DFT results

WCrAl8 (space group C2/m) was studied in DFT (PBE), where its density equals 4.963 g/cm³, its mean distance to the nearest neighbour equals 2.663 Å, its lattice constant a equals 9.252 Å, its lattice constant b equals 3.588 Å, its lattice constant c equals 9.111 Å and its β of the conventional cell equals 92.20 °.
Within DFT-LDA, La2AlRuS6 (space group P4/mmm) is found to have a density of 5.163 g/cm³, a mean distance to the nearest neighbour of 2.474 Å, a lattice constant a of 4.555 Å, a lattice constant c of 9.276 Å and a mean distance from the S site to its 2 nearest neighbours of 2.291 Å.
Within r2SCAN meta-GGA, ZrTi2NbSi8 (space group Pmm2) is found to have a density of 4.657 g/cm³, a mean distance to the nearest neighbour of 2.517 Å, a lattice constant a of 3.573 Å, a lattice constant b of 3.601 Å, a lattice constant c of 13.98 Å and a mean distance from the Nb site to its 10 nearest neighbours of 2.713 Å.
Within DFT (PBE), Cu2RhCoAl4 (space group P4/mmm) is found to have a density of 6.374 g/cm³, a mean distance to the nearest neighbour of 2.537 Å, a lattice constant a of 5.905 Å, a lattice constant c of 2.965 Å and a mean distance from the Cu site to its 8 nearest neighbours of 2.561 Å.
Pb2SnTiO6 (space group Amm2) was studied in DFT (PBEsol), where its density equals 8.577 g/cm³, its mean distance to the nearest neighbour equals 2.044 Å, its lattice constant a equals 3.993 Å, its lattice constant b equals 7.963 Å, its lattice constant c equals 8.244 Å and its mean distance from the Sn site to its 6 nearest neighbours equals 2.058 Å.
wurtzite ZnS (space group P63mc) was studied in DFT (PBEsol), where its density equals 4.203 g/cm³, its mean distance to the nearest neighbour equals 2.320 Å, its lattice constant a equals 3.783 Å, its lattice constant c equals 6.211 Å and its shortest distance from Zn to another atom equals 2.320 Å. Experimentally, it has a density of 4.089 g/cm³ (wurtzite 2H, X-ray density) and a = 3.819, c = 6.246 Å (2H).
Within DFT (PBEsol), Ga3N2As (space group P3m1) is found to have a density of 5.885 g/cm³, a mean distance to the nearest neighbour of 2.029 Å, a lattice constant a of 3.419 Å, a lattice constant c of 8.700 Å and a mean distance from the N site to its 4 nearest neighbours of 2.026 Å.
Within DFT (PBE), delafossite PdCoO2 is found to have a density of 7.777 g/cm³, a mean distance to the nearest neighbour of 1.936 Å, a lattice constant a of 2.861 Å, a lattice constant c of 17.83 Å and a mean distance from the Pd site to its 2 nearest neighbours of 2.010 Å. Experiment gives it a = 2.831, c = 17.746 Å (delafossite 3R, hexagonal setting, powder X-ray diffraction).